Simulation summary

Task: estimate the PET-MAD-S 1.6+D3(BJ) (machine-learned potential) result for RbKSc2S4 (P-6m2).
Answer: elastic constant C44 33.81 GPa, Poisson's ratio from the Hill-averaged bulk and shear moduli 0.228, longitudinal wave velocity of the polycrystalline aggregate 5.743 km/s, polycrystalline transverse sound velocity 3.408 km/s and elastic-constant Debye temperature T_D 394.0 K

Task: estimate the GW (G0W0@PBEsol) result for orthorhombic Sr₃SnF₂ (Cmcm) (under 1 GPa pressure).
Answer: calculated direct gap E_g,dir 1.540 eV and median energy of optical excitations 2.718 eV

Task: estimate the HISS result for CH4N2O (P21212) (at 2 GPa).
Answer: conduction-band effective mass 1.67 mₑ

Q: What does r²SCAN give for defect chalcopyrite HgIn₂Te₄ (I-4)?
A: The conduction-band effective mass is 0.10 mₑ.

Q: What does PBEsol0 give for K6Fe2O5 (Cm)?
A: The calculated band gap E_g is 3.34 eV.

Q: What does HSE06+D3 give for rhombohedral C₅N₄ (R3c) (under 3 GPa pressure)?
A: The calculated band gap E_g is 7.08 eV.

Task: estimate the rMS-RPBEl result for tetragonal PtCu₃Al₄ (P4/mmm).
Answer: DOS near E_F (about ±0.2 eV) 0.237 states/eV per atom

Q: What does GGA-PBEsol give for tetragonal Y₂Co₅Sb₂ (P4/mmm)?
A: The elastic constant C13 is 101.0 GPa, the elastic constant C33 is 181.8 GPa, the elastic constant C44 is 33.04 GPa, the maximum local spin moment is 1.383 μ_B, the magnetocrystalline anisotropy per atom (positive favours an easy axis over an easy plane) is -0.007 meV/atom and the MCA energy density (+ easy axis, − easy plane) is -0.070 MJ/m³.

Q: What does GGA-PBEsol give for rhombohedral In₃BNAs₃ (R3m)?
A: The mean atomic volume is 22.6 Å^3/atom.

Q: What does HSE give for orthorhombic hafnium pentatelluride (Cmcm)?
A: The calculated band gap E_g is 0.00 eV.
In experiments on it, the band gap is 0.03 eV (single crystal, 185 K, ARPES).

Task: estimate the GGA-PBEsol result for orthorhombic Pb₃ZrTiRuO₉ (Amm2) (-1.2% equibiaxial strain in (100)).
Answer: calculated band gap E_g 0.00 eV

Task: estimate the GGA-PBEsol result for an ultrathin sheet of lead diiodide.
Answer: hole effective mass (harmonic mean over directions) 1.131 mₑ

Q: What does PET-OMat-S (machine-learned potential) give for tetragonal V₇Cu (I4/mmm)?
A: The elastic constant C44 is 20.57 GPa, the Poisson's ratio from the Hill-averaged bulk and shear moduli is 0.409, the longitudinal wave velocity of the polycrystalline aggregate is 5.666 km/s, the polycrystalline transverse sound velocity is 2.227 km/s and the elastic-constant Debye temperature T_D is 317.1 K.

Task: estimate the HSE result for MgGaScSe2STe (P1).
Answer: conduction-band effective mass 0.58 mₑ

Q: What does HSE give for tetragonal Ru₄PtGa₅ (P4/mmm)?
A: The mean atomic volume is 13.6 Å^3/atom.

Task: estimate the GGA-PBEsol result for CdSb2 (P-3m1) (remark: doubtful).
Answer: mean carrier speed at the Fermi energy 8.404 10⁵ m/s

Task: estimate the r²SCAN result for tetragonal ordered NaZnSb₀.₅As₀.₅ (P-4m2) (remark: doubtful: the gap is so narrow that the bands may be inverted).
Answer: hole effective mass (harmonic mean over directions) 0.068 mₑ

Task: estimate the r2SCAN+D3(BJ) result for C6H10Br2HgN2S4 (P-1) (at 3 GPa).
Answer: conduction-band effective mass 2.08 mₑ

Q: What does MACE-MPA-0 (machine-learned potential) give for NbTaW4CN5 (Pm)?
A: The lowest ω_opt(Γ) (< 0 if imaginary) is 89.82 cm^-1.

Task: estimate the HSE result for rhombohedral Rb₃K₂AgSb₂ (R-3m).
Answer: formation energy from the elements -0.46 eV/atom

Task: estimate the HSE result for orthorhombic VPdCoNi (Pmmm) (remark: doubtful: it includes the strain energy of another functional's geometry).
Answer: formation energy from the elements 0.12 eV/atom

Q: What does r2SCAN+D3(BJ) give for monoclinic C₆H₈N₈Se₈ (C2/m) (under 3 GPa pressure)?
A: The DOS near E_F (about ±0.4 eV) is 0.129 states/eV per atom.

Q: What does r²SCAN give for 4H-Ge (P63/mmc)?
A: The calculated band gap E_g is 0.24 eV.

Task: estimate the r²SCAN result for monoclinic AuAs₃O₈ (C2/m).
Answer: mean atomic volume 14.4 Å^3/atom